Q: What does EAM (force field) give for tetragonal Mo6 Ta1 Ti1 (No. 123) (uniaxial strain ∥ [100]: +2%)?
A: The strain-induced change in total energy is 5.467 meV per atom and the σ_uniaxial (tensile > 0) is 5.512 GPa.

Task: estimate the PBEsol result for Ti6AlInC2 (Pmma).
Answer: DOS within ~0.4 eV of EF 0.667 states/eV per atom

Q: What does LDA give for orthorhombic Co2 Ni1 Pt1 (No. 47)?
A: The magnetic moment is 1.17 Bohr magnetons per atom.

Task: estimate the SCAN result for trigonal Ge2 Si5 Sn1 (No. 156) (at a pressure of 2 GPa).
Answer: DOS within ~0.2 eV of EF 0.105 states/eV per atom

Q: What does HSE06@PBE give for monoclinic Al1 B2 N3 (No. 8)?
A: The calculated Eg is 3.62 eV.

Q: What does PBEsol give for alpha-quartz BeF2 (P3121) (+0.75% biaxial strain in the (0001) plane)?
A: The softest optical mode frequency at q = 0 (negative if unstable) is 85.91 cm-1, the direction-averaged optical dielectric constant is 1.821, the directionally averaged long-wavelength refractive index is 1.349 and the birefringence Δn (ne − no) is 0.002.
Experimentally, unstrained BeF2 (phase not stated) has a refractive index of 1.33 (at 590 nm).

Q: What does PBEsol give for SiO2 (P6222) (+2% uniaxial strain along [0001])?
A: The calculated Eg is 5.42 eV.
Experimentally, unstrained SiO2 (quartz, P3121) has a band gap of 9.0 eV (approximate).

Q: What does mBJ give for ScInN2 (R-3m)?
A: The average electron effective mass is 0.87 m0.

Task: estimate the MACE-MPA-0 (machine-learned potential) result for gamma-Si3N4 (biaxially strained by +1.5% in the (001) plane, cell otherwise fixed).
Answer: strain-induced change in total energy 9.204 meV per atom and mean biaxial stress (tension positive) 11.20 GPa

Q: What does MACE-MPA-0 (machine-learned potential) give for rhombohedral Bi1 Li1 O6 Zr2 (No. 146)?
A: The C44 is 25.44 GPa, the Voigt-Reuss-Hill Poisson ratio ν_VRH is 0.316, the polycrystalline longitudinal elastic wave velocity vl is 4.656 km/s, the aggregate shear-wave velocity VS is 2.416 km/s and the Debye temperature derived from elastic moduli is 334.7 K.

Q: What does rev-vdW-DF2 give for cubic S3 W1 (No. 221) (-2.4% (111) biaxial strain)?
A: The mean biaxial stress (tension positive) is -2.844 GPa.

Q: What does PBEsol give for Mn2PBr (R-3m) (remark: not the ground state)?
A: The magnetic moment is 1.38 Bohr magnetons per atom.

Q: What does PBE give for orthorhombic Ge2 N2 O1 (No. 36)?
A: The formation energy per atom is -0.48 eV/atom.

Q: What does LDA give for trigonal Se (No. 152) (+2% axial strain along [11-20] at fixed cross-section)?
A: The strain-induced change in total energy is 1.202 meV per atom and the σ_uniaxial (tensile > 0) is 0.940 GPa.

Q: What does PBEsol give for monoclinic As1 Co6 P1 (No. 5) (-1% (010) biaxial strain)?
A: The magnetic moment is 0.70 Bohr magnetons per atom.

Q: What does PBE+U give for monoclinic Ca1 Mn4 O12 Sr3 (No. 5)?
A: The a-axis lattice constant is 9.419 Å, the b lattice parameter is 5.497 Å, the c is 9.406 Å and the conventional-cell β is 109.4 degrees.

Task: estimate the PBE result for murdochite-type Ni6MnO8 (remark: not the ground state).
Answer: mean atomic volume 9.9 A^3/atom
Experimentally, it has a volume of 9.60 Å³/atom (diffraction).

Task: estimate the PBEsol result for a sheet of MnI2 (on the lattice of MgI2).
Answer: largest on-site spin moment 4.349 μB

Task: estimate the PBE result for Hf3Ti5Si8 (Pm) (+1.5% biaxial strain in the (001) plane).
Answer: a-axis lattice constant 6.800 Å, b lattice parameter 3.759 Å, c 10.12 Å, density 6.417 g/cm³, average nearest-neighbor distance ⟨dNN⟩ 2.537 Å and shortest Ti–neighbor distance in the first coordination shell 2.549 Å

Q: What does PBEsol give for rhombohedral Ga2 In2 N1 Sb3 (No. 160)?
A: The mean atomic volume is 26.4 A^3/atom.

Q: What does PBEsol give for rhombohedral Cd1 Cs4 F12 Ni3 (No. 166) (+3.6% (0001) biaxial strain) (remark: doubtful)?
A: The average electron effective mass is 6.61 m0.

Task: estimate the LDA result for tetragonal Hf1 O8 Zr3 (No. 111).
Answer: average electron effective mass 0.79 m0

Task: estimate the PET-OMAD-S (machine-learned potential) result for monoclinic Ge1 O8 Si2 Zr1 (No. 12) (+2.4% (001) biaxial strain).
Answer: strain-induced change in total energy 13.00 meV per atom and mean biaxial stress (tension positive) 9.126 GPa

Task: estimate the PET-OMat-S (machine-learned potential) result for In2YAl3N6 (Cm) (+0.5% biaxial strain in the (001) plane).
Answer: strain-induced change in total energy 0.537 meV per atom and mean biaxial stress (tension positive) 1.268 GPa

Q: What does PBE give for trigonal Ag1 Al3 Ni1 (No. 156)?
A: The mean atomic volume is 15.8 A^3/atom.

Q: What does HSE06@PBE give for cubic BaZrO3 (No. 221) (uniaxial strain ∥ [111]: +1%)?
A: The calculated minimum vertical band gap is 5.191 eV.
Experimentally, unstrained BaZrO3 (cubic perovskite, Pm-3m) has a smallest direct gap of 4.86 eV (UV-visible transmittance).

Task: estimate the PBEsol result for WAu (Pm-3m).
Answer: DOS within ~0.2 eV of EF 1.239 states/eV per atom and average electron speed at the Fermi level 3.744 10⁵ m/s

Q: What does PBE give for hexagonal Ga3 Ti2 V3 (No. 193)?
A: The largest on-site spin moment is 0.290 μB.

Q: What does LDA give for AuIn3 (C2/m)?
A: The calculated Eg is 0.00 eV.

Q: What does HSE06@PBE give for orthorhombic Al2 As3 Ga2 Sb1 (No. 42) (shear strain of +3.6% between the [001] and [010] directions)?
A: The calculated Eg is 1.09 eV.

Q: What does PBEsol give for trigonal Si1 Sn1 (No. 164) (remark: doubtful)?
A: The DOS within ~0.2 eV of EF is 0.281 states/eV per atom.

Task: estimate the PBE result for Ga5P2Bi3 (Imm2) (-1.5% biaxial strain in the (100) plane).
Answer: strain-induced change in total energy 4.071 meV per atom and mean biaxial stress (tension positive) -1.484 GPa